First-principles data

According to r2SCAN+D3(BJ)+SOC, Cu2HfAs2 [P-3m1] has a density of electronic states g(E) within roughly 0.2 eV on either side of the Fermi level of 0.123 states/eV per atom.
At the rev-vdW-DF2 level, α-cristobalite GeO<sub>2</sub> ((100) in-plane biaxial strain of -0.5%) shows an average volume per atom of 14.5 Å3/atom. Measurements on unstrained GeO2 (P42/mnm) find a volume of 9.23 Å³/atom (diffraction).
At the PET-MAD-S 1.6 (machine-learned potential) level, InSeS [P2<sub>1</sub>/c, #14] shows a bulk modulus K of 33 GPa.
According to r2SCAN+SOC, Ir<sub>2</sub>ZrSc [Cmmm, #65] has a density of electronic states g(E) within roughly 0.2 eV on either side of the Fermi level of 0.479 states/eV per atom and an average Fermi velocity of 5.317 10⁵ m/s.
According to DFT (LDA), Sn<sub>3</sub>Si<sub>4</sub>C<sub>3</sub> [R3m, #160] ((0001) in-plane biaxial strain of +2%) has an average volume per atom of 17.4 Å3/atom.
According to hybrid DFT (HSE06), Al<sub>2</sub>CaSe<sub>4</sub> [I422, #97] has a theoretical minimum vertical band gap of 3.840 eV.
According to DFT (r2SCAN), MoSbAs [C2/m, #12] has a volumetric mass density of 8.239 g/cc, a ⟨d<sub>NN</sub>⟩ of 2.690 Å, a lattice parameter along the a axis of 9.791 Å, a b-axis length of 3.438 Å, a c lattice constant of 7.962 Å and a conventional unit cell angle β of 118.3 degrees.
At the DFT (r2SCAN) level, ZrLa<sub>2</sub>SrO<sub>6</sub> [R3, #146] shows an average electron effective mass of 0.71 m0.
According to DFT (PBEsol), RuCu8 [I4/mmm] (at 3 GPa) has a lowest zone-center optical phonon frequency (negative if imaginary) of 147.9 1/cm.
At the SevenNet-l3i5 (machine-learned potential) level, Sr<sub>4</sub>As<sub>2</sub>ClBr [P2/m, #10] shows a formation energy per atom of -1.67 eV/atom.
At the hybrid DFT (HSE06) level, MgCd<sub>4</sub>Se<sub>4</sub>Te [Imm2, #44] shows a theoretical energy gap of 1.56 eV.
At the DFT (r2SCAN) level, Ga<sub>3</sub>In<sub>2</sub>P<sub>3</sub>O<sub>3</sub> [Pmm2, #25] shows a volumetric mass density of 4.253 g/cc, a ⟨d<sub>NN</sub>⟩ of 2.061 Å, a lattice parameter along the a axis of 3.746 Å, a b-axis length of 11.40 Å, a c lattice constant of 5.302 Å and a mean distance between the O site and its first-shell neighbors of 2.036 Å.
At the r2SCAN+D3(BJ) level, orthorhombic CuGeO<sub>3</sub> (ε_[010] = -1.5%, uniaxial) (remark: not the ground state) shows a net magnetic moment μ of 0.20 Bohr magnetons per atom.
According to DFT (r2SCAN), LiVN2 [I-42d] has a formation energy per atom of -1.00 eV/atom.
At the DFT (r2SCAN) level, NiW3B4 [Cm] (+3.6% shear strain between [100] and [010]) shows a lowest zone-center optical phonon frequency (negative if imaginary) of 97.56 1/cm.
According to HISS, Ni<sub>3</sub>Na<sub>2</sub> [C2/m, #12] has a net magnetic moment μ of 0.48 Bohr magnetons per atom.